BaMg2OsH8 (P42/mmc): calculated and measured properties

Volume. Measurements give 11.25 Å³/atom (diffraction). Calculations give 11.1 Å³/atom with DFT-r2SCAN.